[PET-OMat-S (machine-learned potential)] Fe3NiAu4 in P2/m: volume = 15.0 Å³/atom
[rigid-ion Morse (force field)] Ge1 O8 Sn3 in C222: volume = 12.4 Å³/atom
[PET-OMAD-S (machine-learned potential)] Ba2 Ca4 Li1 N2 Na1 in Amm2: volume = 32.4 Å³/atom
[BKS (force field)] α-cristobalite SiO2 in P41212: volume = 13.2 Å³/atom [observed: volume 14.36 Å³/atom (301 K, diffraction)]
[GGA-PBE] intermetallic PtAu in R-3m: volume = 16.7 Å³/atom
[GGA-PBEsol] intermetallic Co2GaAl2 in P3m1: volume = 13.2 Å³/atom
[GGA-PBE] cubic CdTe: volume = 35.9 Å³/atom [observed: volume 34.01 Å³/atom (diffraction)]
[r²SCAN+D4] Sb2 Se1 Te2 in R3m: volume = 30.9 Å³/atom [observed: Sb2 Se1 Te2 (R-3m): volume 30.32 Å³/atom (302 K, diffraction)]
[r²SCAN] NaGaF4 (sodium gallium fluoride) in Cmcm: volume = 13.0 Å³/atom
[GGA-PBEsol] thortveitite-type Lu2Si2O7: volume = 12.6 Å³/atom [observed: volume 12.51 Å³/atom (293 K, diffraction)]
[GGA-PBEsol] AgInI2 (silver indium iodide) in I4/mcm: volume = 31.3 Å³/atom
[PET-OMat-S+D3(BJ) (machine-learned potential)] HfPdSi (hafnium palladium silicide) in Pnma: volume = 15.7 Å³/atom [observed: volume 16.05 Å³/atom (diffraction)]
[rVV10] F4 Ge1 Pb1 in P21: volume = 15.7 Å³/atom
[EAM (force field)] intermetallic Pt7Au in Fm-3m: volume = 15.3 Å³/atom
[PET-OMAD-S (machine-learned potential)] Ga2 S1 Se1 Te2 Tl2 in Pm: volume = 27.1 Å³/atom
[LDA] Ge3Si2C in Imm2: volume = 17.1 Å³/atom